Calculated properties

When ordered ZnS0.5Se0.25Te0.25 (R3m) is calculated with PBEsol, the average volume per atom is 18.1 Å^3/atom.

We ran MACE-MPA-0 (machine-learned potential) on hafnium niobium nitride (Hf4NbN4) (I4/m) and found that its Voigt–Reuss–Hill shear modulus is 114.5 GPa, its E_Hill is 297.8 GPa, its second-order elastic constant C11 is 380.8 GPa, its second-order elastic constant C12 is 196.7 GPa, its second-order elastic constant C13 is 149.1 GPa and its second-order elastic constant C33 is 483.6 GPa.

We ran HSE06 on Cd2HfTiO6 (R3) (-3% uniaxial strain along [0001]) (remark: doubtful) and found that its harmonic average of the effective mass of holes over crystal directions is 1.436 m₀.

We ran MN15-L on CIN (R3m) (at 2 GPa) and found that its computed minimum direct band gap is 4.832 eV.

When HfPo (P6_3/mmc) is calculated with WC, the θD^el is 228.4 K.

We ran r2SCAN+D3(BJ) on silver sulfide (Ag2S3) (R-3m) and found that its density is 5.911 g/cc, its average nearest-neighbor distance ⟨dNN⟩ is 2.554 Å, its unit cell dimension a is 3.665 Å, its c-axis length is 22.59 Å and its average distance from the S site to its 6 nearest neighbors is 2.613 Å.

We ran r2SCAN on FeCo7 intermetallic (Fmmm) and found that its density of states within about 0.2 eV of the Fermi energy is 0.620 states/eV per atom, its spin polarization P close to the Fermi level is -58.56 %, its maximum site-projected spin moment is 2.862 Bohr magnetons and its ΔE relative to Fm-3m is 5.47 meV/atom.

We ran r2SCAN on Rb3SbBr6 (Fm-3m) (at 3 GPa) and found that its computed minimum direct band gap is 3.077 eV.

When Ti2Al5 intermetallic (R-3m) is calculated with r2SCAN, the average volume per atom is 16.4 Å^3/atom.

We ran r2SCAN on zinc lead oxide (ZnPbO3) (R32) and found that its average volume per atom is 12.3 Å^3/atom.

We ran PBEsol on TaNbN2 (Imm2) and found that its average volume per atom is 10.6 Å^3/atom.

When HfW2TaC4 (C2/m) is calculated with WC, the density of states within about 0.2 eV of the Fermi energy is 0.258 states/eV per atom.

We ran AM05 on CsSe3Cl (R3m) (remark: doubtful) and found that its harmonic average of the effective mass of holes over crystal directions is 3.227 m₀.

Experimentally, PbSiO3 (monoclinic) has a refractive index of 1.961 (at 589 nm, anisotropic crystal). When lead(II) metasilicate (Pmmn) is calculated with HSE06+BSE, the 589 nm reflectivity is 14.66 % and the n at 589 nm is 2.241.

When Sc2O3 (Ia-3) is measured, the volume is 11.80 Å³/atom (diffraction). We ran LDA on scandium(III) oxide (R-3c) and found that its average volume per atom is 11.2 Å^3/atom.

We ran DSH on LiNaBi2S4 (P2/m) (on the lattice of LiNaBi2Se4) and found that its computed minimum direct band gap is 2.341 eV.

We ran r2SCAN on Ba4Ca2SnGeTe8 (C2/m) (+4.5% shear strain between [001] and [010]) (remark: doubtful) and found that its average electron effective mass is 0.42 m₀.

We ran PET-OMat-S (machine-learned potential) on magnesium rhenium sulfide (MgReS4) (Cmmm) and found that its ΔHf is -0.36 eV per atom.

When ordered Cd0.75Hg0.25S0.5Se0.5 (R3m) is calculated with r2SCAN, the average electron effective mass is 0.08 m₀.

We ran r2SCAN on Gd3In3Si (Imm2) and found that its spin polarization P close to the Fermi level is 7.89 % and its maximum site-projected spin moment is 7.012 Bohr magnetons.

We ran PBEsol on Na3Ba3Sb2Bi (P-62m) ([11-20], [0001] shear strain component = +3.6%) and found that its harmonic average of the effective mass of holes over crystal directions is 0.204 m₀, its ΔE vs. the undeformed cell is 3.355 meV/atom and its tangential stress is 0.858 GPa.

We ran PBEsol on ordered Rb0.8Na0.2I (Immm) and found that its ΔHf is -1.58 eV per atom.

We ran HISS on lanthanum yttrium indium oxide (La2Y2In2O) (I4/mmm) and found that its computed band-gap energy is 0.00 eV.

We ran r2SCAN on magnesium palladium gallium oxide (Mg2PdGaO6) (R3) and found that its density is 5.257 g/cc, its average nearest-neighbor distance ⟨dNN⟩ is 1.964 Å, its unit cell dimension a is 5.094 Å, its c-axis length is 13.53 Å and its average distance from the Pd site to its 6 nearest neighbors is 1.990 Å.

We ran PET-OMat-S (machine-learned potential) on La2Pd intermetallic (Pnma) and found that its average volume per atom is 29.5 Å^3/atom.

When SnGe2STe2 (P-3m1) is calculated with MS2, the density of states within about 0.2 eV of the Fermi energy is 0.033 states/eV per atom.

We ran r2SCAN on Ru3Ir4Co intermetallic (Amm2) ([100] axis strained uniaxially by +3%) and found that its longest Co–neighbour distance in the first coordination sphere is 2.686 Å and its mean transverse normal strain is -0.829 %.

We ran SevenNet-l3i5 (machine-learned potential) on ScNi4Li intermetallic (F-43m) and found that its lowest zone-center optical phonon frequency (negative if imaginary) is 120.3 cm-1.

We ran PBEsol on Ru5CoPd3Pt (Pmm2) (on the lattice of Fe5CoPd3Pt) and found that its average nearest-neighbor distance ⟨dNN⟩ is 2.558 Å and its average distance from the Ru site to its 12 nearest neighbors is 2.628 Å.

When In (Fm-3m) is calculated with M06-SX, the density of states within about 0.2 eV of the Fermi energy is 0.329 states/eV per atom and the ⟨vF⟩ is 19.72 10⁵ m/s.

We ran PET-MAD-S 1.6 (machine-learned potential) on TaVCo2 intermetallic (P2_1/m) (at 8 GPa) and found that its average volume per atom is 12.5 Å^3/atom.

When ScInSeTe2 (R-3m) is calculated with LDA (remark: doubtful: it includes the strain energy of another functional's geometry), the ΔHf is -0.85 eV per atom.